Al4 Ge1 O8 in C2/m, under uniaxial strain of -2% in the [100] direction | r²SCAN | computed minimum direct band gap: 4.887 eV
Ga4 Hg1 P4 Se1 in R3m | HSE06 | computed minimum direct band gap: 1.656 eV
K1 La1 O6 Sn2 in Imm2, at the lattice parameters of KLaTi2O6 | HSE06 | computed minimum direct band gap: 5.062 eV
NaAlVO4 in I-4 | PBEsol+DMFT | computed band gap Eg: 0.43 eV
S1 Sn1 Te2 Tl2 in P3m1 | PBEsol | lowest optical-branch frequency at the BZ center (negative for an imaginary mode): 41.42 cm-1
Sn4Pb in I4/m | r²SCAN | computed band gap Eg: 0.00 eV
Cu2 Hf1 S4 Zn1 in I-42m, +1.6% biaxial strain parallel to (001) | HSE12s+SOC | computed band gap Eg: 2.45 eV
Ba2PtAu in Amm2, at 3 GPa | optB88-vdW | cell volume per atom: 29.5 Å3/atom
PrTeF in P4/nmm | HSE06 | harmonic mean of the directional hole effective masses: 0.370 m_0 | maximum site-projected spin moment: 1.966 Bohr magnetons
Bi1 Br1 Ca2 in R-3m, at the lattice parameters of Ca2BiI | HSE06 | average nearest-neighbour interatomic distance: 3.239 angstrom | average distance from the Br site to its 6 nearest neighbors: 3.472 angstrom
Cd1 Te1 in R3m | r²SCAN (remark: without LO-TO splitting) | highest-frequency Γ mode without LO–TO splitting: 160 cm-1; vs experiment: Cd1 Te1 (F-43m): highest zone-centre phonon 141 cm⁻¹ (Raman scattering)
SrAl2Te4 in P4/nbm | PET-OMAD-S (machine-learned potential) (remark: without LO-TO splitting) | highest-frequency Γ mode without LO–TO splitting: 354 cm-1
Au1 Cd3 Pt2 in P4/mmm | r²SCAN+SOC | cell volume per atom: 17.5 Å3/atom
Co2 Cu1 Mn2 Zr1 in Imm2 | SevenNet-l3i5 (machine-learned potential) (remark: not the ground state) | cell volume per atom: 13.0 Å3/atom
Al1 Co4 Nb1 in F-43m, under uniaxial strain of +0.75% in the [001] direction | LAK | density of states N(E) averaged over approximately EF ± 0.2 eV: 1.140 states/eV per atom
C1 Ge1 Sn4 in Cm | r²SCAN | cell volume per atom: 25.7 Å3/atom